Calculated properties

| formula | symmetry | observed | theory | volume [Å³ per atom] |
|---|---|---|---|---|
| Rb2TeBr2F4 | I4/mmm | - | r2SCAN+rVV10 | 26.6 |
| Li2CoTiO4 | P2/m | - | r2SCAN+U | 9.1 |
| TiVMo2O6 | R3 | - | r2SCAN+U+rVV10 | 11.1 |
| Ba3CuMnSbO9 | Cmc2_1 | - | r2SCAN | 13.4 |
| K2AgFeCl6 | P2_1/c | - | r2SCAN+rVV10 | 24.4 |
| VOF3 | P4_2nm | VOF3 (P21/c): volume 13.02 Å³/atom (183 K, diffraction) | r2SCAN+D4 | 12.7 |
| CsTiBr3 | Cmcm | CsTiBr3 (P63/mmc): volume 32.27 Å³/atom (diffraction) | r2SCAN | 32.8 |
| Ra5Ni5F29 | P1 | - | r2SCAN+U | 14.4 |